DFT results

MgCdS2 (space group R3m) | r2SCAN | lowest ω_opt(Γ) (< 0 if imaginary): 64.73 1/cm | lattice thermal conductivity at 300 K, averaged over x, y and z: 12.99 W/mK | lattice thermal conductivity κ_⊥ (normal to c) at 300 K: 14.90 W/mK | c-axis κ_lat at 300 K: 9.160 W/mK | average lattice thermal conductivity of the isotopically pure crystal at 300 K: 13.51 W/mK
Eu2Cu2SiGe (space group P-6m2) | PBEsol+SOC | magnetic moment per atom: 2.17 μB per atom
YAlPAs (space group P3m1) | MACE-MPA-0 (machine-learned potential) | mean atomic volume: 27.0 Å³ per atom
SnPbGe3Si3 (space group Pm), (001) in-plane biaxial strain of +1.6%, no out-of-plane cell relaxation | WC | E_strain: 5.468 meV per atom | mean in-plane stress σ_∥ (positive = tensile): 2.150 GPa
RbCdSbBr3Cl3 (space group P1), under uniaxial strain of -1.6% in the [100] direction | PBEsol | mean atomic volume: 34.5 Å³ per atom
CaCu2Sn2 (space group C2/m), in the unit cell of SrCu2Sn2 | PBEsol (remark: without LO-TO splitting) | maximum zone-center phonon frequency (no LO-TO splitting): 207 1/cm
CuSn4 (space group Ccce) | r2SCAN+D3(BJ)+SOC | heat of formation: 0.11 eV per atom
WAl2 (space group Cmcm), under an applied pressure of 6 GPa | r2SCAN | longest W bond length in the first coordination shell: 3.076 angstrom | ΔV/V: -3.257 %
α-tin monoxide, -3% strain along the [110] axis, no transverse cell relaxation | optB88-vdW (remark: without LO-TO splitting) | maximum zone-center phonon frequency (no LO-TO splitting): 479 1/cm
NaLiZn2I6 (space group Cm) | r2SCAN (remark: doubtful) | hole effective mass m_h* harmonically averaged over directions: 0.855 m_e
NiAu2CuSn2 (space group Immm) | rev-vdW-DF2 | electronic density of states near the Fermi level (within about 0.2 eV): 0.440 states/eV per atom
ordered Ta1.5Nb0.5N (space group P3m1) | PBEsol | mean atomic volume: 13.3 Å³ per atom
Ba2CdCu (space group R3m) | HSE06 | mean atomic volume: 42.5 Å³ per atom
In2Ga4AlSb7 (space group Imm2) | r2SCAN+rVV10 | hole effective mass m_h* harmonically averaged over directions: 0.082 m_e
ScCuO2 (space group C2/m) | WC | calculated band gap: 2.23 eV; vs measured: ScCuO2 (phase not stated): optical gap 3.3 eV
SrAcAlO4 (space group I4mm) | AM05 | mean electronic dielectric constant ε_∞: 4.178 | long-wavelength index of refraction (isotropic average): 2.044 | birefringence Δn (n_e − n_o): 0.000
TaV3Si2C2 (space group P3m1) | PBEsol | ρ(300 K): 28.3 μΩ cm
InFeB2O6 (space group R-3), under uniaxial strain of +2% in the [11-20] direction | PBEsol (remark: not the ground state; without LO-TO splitting) | maximum zone-center phonon frequency (no LO-TO splitting): 1202 1/cm
tellurium (space group Fmmm) | HLE17 | calculated band gap: 0.00 eV; vs measured: Te (P3221): band gap 0.33 eV
Ag2TeBr6 (space group R-3), on the lattice of Ag2TeCl6 | HSE06+D3(BJ) (remark: without LO-TO splitting) | maximum zone-center phonon frequency (no LO-TO splitting): 197 1/cm
HfPd6Zn (space group P4/mmm) | PBEsol | calculated band gap: 0.00 eV
VCu3 (space group Pm-3m) | SevenNet-0 (machine-learned potential) (remark: without LO-TO splitting) | maximum zone-center phonon frequency (no LO-TO splitting): 266 1/cm
BaPtZn2Sn (space group I4mm) | HSEsol | electronic density of states near the Fermi level (within about 0.2 eV): 0.380 states/eV per atom
Cs2ThSnS4 (space group P2/m) | r2SCAN | effective mass of electrons: 0.68 m_e